First-principles data

Within EAM (force field), tetragonal Au5Ni (P4/mmm) (remark: without LO-TO splitting) is found to have a highest optical phonon frequency at Γ of 193 cm⁻¹.
tetragonal Na2TlPSe4 (I-42m) (under 6 GPa) was studied in r²SCAN (remark: without LO-TO splitting), where its highest optical phonon frequency at Γ equals 438 cm⁻¹.
orthorhombic TiNi2 (Cmcm) (+2% uniaxial deformation along [010], cell otherwise fixed) was studied in HSE06 (remark: without LO-TO splitting), where its highest optical phonon frequency at Γ equals 285 cm⁻¹.
monoclinic ordered MgZr0.5Ti0.5O3 (C2/m) was studied in PBEsol (remark: without LO-TO splitting), where its highest optical phonon frequency at Γ equals 786 cm⁻¹.
monoclinic AlGa3TiO8 (Cm) (under 10 GPa) was studied in PBEsol (remark: without LO-TO splitting), where its highest optical phonon frequency at Γ equals 842 cm⁻¹.
hexagonal MgY2B6 (P6/mmm) was studied in PBEsol (remark: without LO-TO splitting), where its highest optical phonon frequency at Γ equals 661 cm⁻¹.
Within PBEsol, monoclinic Nb4VCrC2N4 (Cm) (remark: without LO-TO splitting) is found to have a highest optical phonon frequency at Γ of 695 cm⁻¹.
When unstrained MgSiN2 (wurtzite-derived orthorhombic, Pna21) is measured, the highest zone-centre phonon is 1026 cm⁻¹ (powder, Raman). orthorhombic magnesium silicon nitride (Pna21) (biaxial ε_∥ = +1.5%, (100) plane) was studied in PBEsol (remark: without LO-TO splitting), where its highest optical phonon frequency at Γ equals 923 cm⁻¹.